DFT results

cubic Ti7Nb [#229] by PET-MAD-S 1.6 (machine-learned potential) -> V/N 17.4 Å^3/atom
trigonal Al3PAsSb [#156], applied [0001]–[11-20] shear of +1.5% by GW (G0W0 from PBE) -> calculated minimum direct band gap 1.306 eV
trigonal TaWS3Se [#156] by rev-vdW-DF2 -> V/N 19.3 Å^3/atom
orthorhombic PtCuSn2 [#58], +3% biaxial strain parallel to (001) by PBE (remark: doubtful) -> lattice strain perpendicular to the (001) planes -3.433 %
hexagonal magnesium sulfide (MgS) [#186] by PBE+U -> electron band mass 0.26 m_0
cubic titanium dioxide [#225] by r2SCAN -> C44 36.35 GPa, Poisson's ratio (Voigt–Reuss–Hill average) 0.344 [experimental value: TiO2 (rutile, P42/mnm): Poisson's ratio = 0.28]
NbSi4C5 [I-4m2] by PBE -> enthalpy of formation -0.05 eV/atom
CsCl-type rubidium iodide, -1% biaxial strain parallel to (001) by PBE -> strain energy per atom 0.827 meV atom⁻¹, ⟨σ∥⟩ (tension positive) -0.295 GPa
NiCoB2 [Pmn21] by PET-OMat-S (machine-learned potential) -> enthalpy of formation -0.31 eV/atom
Li2IBr [P4/mmm] by LAK -> enthalpy of formation -1.63 eV/atom
rhombohedral ordered Ge0.5Sn0.5BrI [#160] by rev-vdW-DF2 -> calculated minimum direct band gap 1.734 eV
monoclinic ordered PdNiSi0.5Ge1.5 [#6], +1% biaxial strain parallel to (001) by PW91 -> V/N 15.1 Å^3/atom
BaTi2SnS6 [P4/mmm] by PBE -> lattice parameter a 4.805 Å, c-axis lattice parameter 9.525 Å, density ρ 4.109 g/cm3, average nearest-neighbour interatomic distance 2.579 Å, shortest S–neighbor distance in the first coordination shell 2.352 Å, d_max from S to its first coordination shell 2.410 Å
RuCrCN [P63mc] by MACE-MPA-0 (machine-learned potential) -> V/N 8.6 Å^3/atom
tetragonal indium tantalate (InTaO4) [#115], at p = 2 GPa by PBE -> calculated minimum direct band gap 3.153 eV
3R-WS2 [R3m], -0.8% uniaxial strain along [11-20] by PBE+D3(BJ) (remark: without LO-TO splitting) -> highest phonon wavenumber at q = 0 (without LO–TO splitting) 433 cm⁻¹ [experimental value: WS2 (P63/mmc): highest zone-centre phonon = 438 cm⁻¹ (at 300 K, by infrared reflectance, on a pressed pellet)]
monoclinic AgCuF4 [#14], applied [001]–[010] shear of +1.2% by PBEsol+D3 (remark: doubtful: it relaxed to a cell whose proportions differ from the given one's by over 8%) -> strain energy per atom 0.295 meV atom⁻¹, shear component of the stress tensor 0.638 GPa
monoclinic ordered Mg0.25Hg0.75S0.75Se0.25 [#6], +2% biaxial strain parallel to (001) by revPBE+D3 (remark: doubtful: the gap is so narrow that the bands may be crossed or inverted) -> calculated E_gap 0.13 eV
ScBi [Fm-3m], on the lattice of ScSb by PBE -> B0 79 GPa
CsCl-type rubidium chloride, -1.2% biaxial strain parallel to (110) by PBEsol -> strain energy per atom 1.226 meV atom⁻¹, ⟨σ∥⟩ (tension positive) -0.505 GPa
AlW2Mo3 [Pm], +2% biaxial strain in the (100) plane by PBEsol -> density of electronic states g(E) within roughly 0.2 eV on either side of the Fermi level 0.576 states/eV per atom, strain energy per atom 16.79 meV atom⁻¹, ⟨σ∥⟩ (tension positive) 8.693 GPa
trigonal ordered Mg0.5Zn0.5SnO2 [#156] by PBE (remark: doubtful: it includes the strain energy of another functional's geometry) -> enthalpy of formation -1.40 eV/atom
orthorhombic WMo2 [#69], under uniaxial strain of +1% in the [001] direction by LDA -> density of electronic states g(E) within roughly 0.2 eV on either side of the Fermi level 0.548 states/eV per atom, Fermi velocity averaged over the Fermi surface 7.783 10⁵ m/s
rhombohedral ordered LiTa0.5Nb0.5O3 [#146] by PBE0@PBE -> calculated E_gap 6.15 eV